First-principles data

* RhSrO3 [P6_3/mmc]: r²SCAN V/N 13.1 Å³ per atom
* Hg3Pb3S2Se4 [P-3m1]: PBE0 V/N 25.3 Å³ per atom
* TaCaNO2 [Imma]: HSE V/N 12.8 Å³ per atom
* Cu8Ag [P-31m]: GFN1-xTB (tight binding) V/N 14.5 Å³ per atom
* CoIn2 [Fddd], at 7.5 GPa: GGA-PBEsol V/N 16.6 Å³ per atom [experimental value: CoIn2 (Fddd) at ambient pressure: volume 18.46 Å³/atom (diffraction)]
* K2NaP [P63/mmc]: SevenNet-0 (machine-learned potential) V/N 31.2 Å³ per atom
* C2H6Zn [P2_1/c], under 3 GPa: rVV10 V/N 8.1 Å³ per atom
* MoWTi2S8 [Pmm2]: rev-vdW-DF2 V/N 18.4 Å³ per atom
* C16H6N4O4 [P2_1], under 4.5 GPa: rVV10 (remark: doubtful: the cell isn't fully relaxed) V/N 9.0 Å³ per atom [experimental value: C16H6N4O4 (P21) at ambient pressure: volume 10.83 Å³/atom (100 K, diffraction)]
* BiLa2Te [Pmmm]: GGA-PBEsol V/N 34.0 Å³ per atom
* In3ScCa2O8 [Cm]: GGA-PBEsol V/N 12.4 Å³ per atom
* Mo2Ta4ZrHfC6 [Pm], (010)-plane biaxial strain: -1.5%: MACE-MPA-0 (machine-learned potential) V/N 12.3 Å³ per atom
* Cd2Cu3AsO6 [C2/m]: MACE-MPA-0 (machine-learned potential) V/N 13.7 Å³ per atom
* SnNb7 [I4/mmm], (110)-plane biaxial strain: -1.2%: GGA-PBEsol V/N 17.8 Å³ per atom
* γ-CuTi [P4/nmm]: GGA-PBEsol V/N 13.8 Å³ per atom [experimental value: volume 14.22 Å³/atom (diffraction)]
* CuInSn6 [R-3]: HSE V/N 26.0 Å³ per atom